{"compound": "BaPtH6", "space_group": "R-3m", "method": "HSE06 hybrid DFT", "calculated min. direct gap [eV]": 3.74}
{"compound": "BaLaDyMgSeS4", "space_group": "Cmc21", "method": "DFT (PBE)", "remark": "4f levels left out", "calculated min. direct gap [eV]": 1.58}
{"compound": "Cs2NaTlH6", "space_group": "Fm-3m", "method": "PBE0", "calculated min. direct gap [eV]": 2.19, "ρ_calc [g/cm³]": 4.67}
{"compound": "LaPO4", "space_group": "I41/a", "method": "HSE06 hybrid DFT", "calculated min. direct gap [eV]": 6.98, "lab value": "LaPO4 (P21/c): optical gap 8.0 eV (host exciton creation energy near 10 K)"}
{"compound": "YHf2O5F", "space_group": "Pc", "method": "HSE06 hybrid DFT", "calculated min. direct gap [eV]": 5.78}
{"compound": "CsSbF6", "space_group": "P63mc", "method": "HSE06 hybrid DFT", "calculated min. direct gap [eV]": 8.17, "ρ_calc [g/cm³]": 2.91, "E_compound − E_competing phases [meV/atom]": 31}
{"compound": "Ra2VO3F3", "space_group": "Cm", "method": "HSE06 hybrid DFT", "calculated min. direct gap [eV]": 5.01}
{"compound": "LuOCl", "space_group": "R-3m", "method": "HSE06 hybrid DFT", "calculated min. direct gap [eV]": 6.29}